{"formula": "monoclinic YScInN3", "sg": "C2/m", "case": "at 8 GPa", "xc": "PET-MAD-S 1.6 (machine-learned potential)", "volume [Å³ per atom]": 12}
{"formula": "monoclinic CuAlCl4", "sg": "P2/m", "case": "+1.2% uniaxial strain along [100]", "xc": "PBE+D4", "volume [Å³ per atom]": 21, "lab value": "unstrained CuAlCl4 (Pna21): volume = 25.06 Å³/atom (293 K, diffraction)"}
{"formula": "orthorhombic Nb3W3Zn4", "sg": "Amm2", "case": "-3.6% biaxial strain in the (010) plane", "xc": "PET-OMat-S (machine-learned potential)", "volume [Å³ per atom]": 15}
{"formula": "monoclinic ZrPdSe4", "sg": "P2/m", "case": "-2.4% uniaxial strain along [001]", "xc": "rev-vdW-DF2", "volume [Å³ per atom]": 22}
{"formula": "β-Si3N4", "sg": "P63/m", "xc": "MACE-MPA-0 (machine-learned potential)", "volume [Å³ per atom]": 11, "lab value": "volume = 10.40 Å³/atom (295 K, diffraction)"}
{"formula": "orthorhombic Ru2B3C", "sg": "Pmn21", "xc": "PET-OMat-S (machine-learned potential)", "volume [Å³ per atom]": 9}
{"formula": "tetragonal WSe3", "sg": "P4/mbm", "case": "+1.5% biaxial strain in the (001) plane", "xc": "GFN1-xTB (tight binding)", "remark": "doubtful: it relaxed to a cell whose proportions differ from the given one's by over 8%", "volume [Å³ per atom]": 34}
{"formula": "α-MoTe2", "case": "+2% uniaxial strain along [11-20]", "xc": "rev-vdW-DF2", "volume [Å³ per atom]": 26, "lab value": "unstrained MoTe2 (P63/mmc): volume = 24.96 Å³/atom (diffraction)"}